{"formula": "TaW5B2H", "sg": "Amm2", "xc": "r²SCAN", "mean atomic volume [Å^3/atom]": 12.2}
{"formula": "HfF4 (hafnium fluoride)", "sg": "I4/mmm, #139", "xc": "r²SCAN", "mean atomic volume [Å^3/atom]": 13.1, "measured": "HfF4 (C2/c): volume 11.89 Å³/atom (diffraction)"}
{"formula": "ScNpF8", "sg": "P422, #89", "xc": "r²SCAN", "remark": "the magnetic order is undecided", "net magnetization [μB per atom]": 0.20}
{"formula": "Th2Ni17-type Y2Co17", "xc": "r²SCAN", "ΔE_f [eV/atom]": -0.07}
{"formula": "ArOs2O6", "sg": "Fd-3m, #227", "xc": "r2SCAN+rVV10", "maximum local magnetic moment [μ_B]": 0.53, "magnetization [T]": 0.00, "magnitude of the spin polarization at the Fermi level [%]": 0.0, "FM stabilisation energy against the most favourable competing order [meV per magnetic atom]": -31}
{"formula": "ThNF (thorium nitride fluoride)", "sg": "R-3m, #166", "xc": "HSE06", "net magnetization [μB per atom]": 0.00}
{"formula": "LiSr2Pt", "sg": "Fm-3m, #225", "xc": "PBE", "net magnetization [μB per atom]": 0.00}
{"formula": "CrSi2-type HfSn2", "xc": "r²SCAN", "incompressibility [GPa]": 102}
{"formula": "LiVH3", "sg": "R-3c", "xc": "r²SCAN", "mean atomic volume [Å^3/atom]": 8.3}
{"formula": "ZnBe2N2", "sg": "P-3m1, #164", "xc": "r²SCAN", "ΔE_f [eV/atom]": -0.73}
{"formula": "W2KrTe4", "sg": "P-3m1, #164", "xc": "r²SCAN", "net magnetization [μB per atom]": 0.00}
{"formula": "Np2Pt3Si4", "sg": "Cmcm", "xc": "PBEsol", "maximum local magnetic moment [μ_B]": 3.52, "magnetization [T]": 0.00, "magnitude of the spin polarization at the Fermi level [%]": 0.0}
{"formula": "Sr2Mn5As4F2", "sg": "P-4m2, #115", "xc": "r2SCAN, by a search for non-collinear orders", "total magnetization from a noncollinear calculation [μB per formula unit]": 2.77}
{"formula": "CdO (cadmium monoxide)", "sg": "F-43m, #216", "xc": "r2SCAN+rVV10", "elastic shear modulus [GPa]": 13, "Young modulus [GPa]": 38}
{"formula": "K2CrCl4F2", "sg": "C2/m", "xc": "r2SCAN+U", "mean atomic volume [Å^3/atom]": 23.1}
{"formula": "LaTe (lanthanum monotelluride)", "sg": "P6_3/mmc, #194", "xc": "r²SCAN", "density ρ [g/cm3]": 6.31, "decomposition energy ΔE_d (compound minus competing phases) [meV atom⁻¹]": 78, "cohesive energy per atom [eV/atom]": 4.86, "density of states at the Fermi energy [per eV per atom]": 0.63, "measured": "LaTe (cubic, Fm-3m): density 6.68 g/cm³ (theoretical density)"}
{"formula": "KTlAl2O4", "sg": "R-3m, #166", "xc": "r²SCAN", "net magnetization [μB per atom]": 0.00}
{"formula": "NaMoN2", "sg": "R3m, #160", "xc": "r²SCAN", "remark": "the magnetic order is undecided", "maximum local magnetic moment [μ_B]": 0.21, "magnetization [T]": 0.13, "magnitude of the spin polarization at the Fermi level [%]": 50, "FM stabilisation energy against the most favourable competing order [meV per magnetic atom]": 0.0}
{"formula": "YW2Ga4", "sg": "I4/mmm, #139", "xc": "r²SCAN", "net magnetization [μB per atom]": 0.00}
{"formula": "tetragonal silver gallium disulfide", "xc": "G0W0@r2SCAN", "computed minimum direct gap minus fundamental gap from G0W0, excluding exciton binding [eV]": 0.00}
{"formula": "Li5MnO4", "sg": "Aea2, #41", "xc": "r²SCAN", "ΔE_f [eV/atom]": -2.02}
{"formula": "ordered K0.5Na0.5BH4", "sg": "R-3m, #166", "xc": "r²SCAN", "computed electronic band gap [eV]": 6.84}
{"formula": "NaCuCdI4", "sg": "I-4, #82", "xc": "r²SCAN", "mean atomic volume [Å^3/atom]": 39.2}
{"formula": "LiIn2", "sg": "F-43m, #216", "xc": "r²SCAN", "mean atomic volume [Å^3/atom]": 25.0}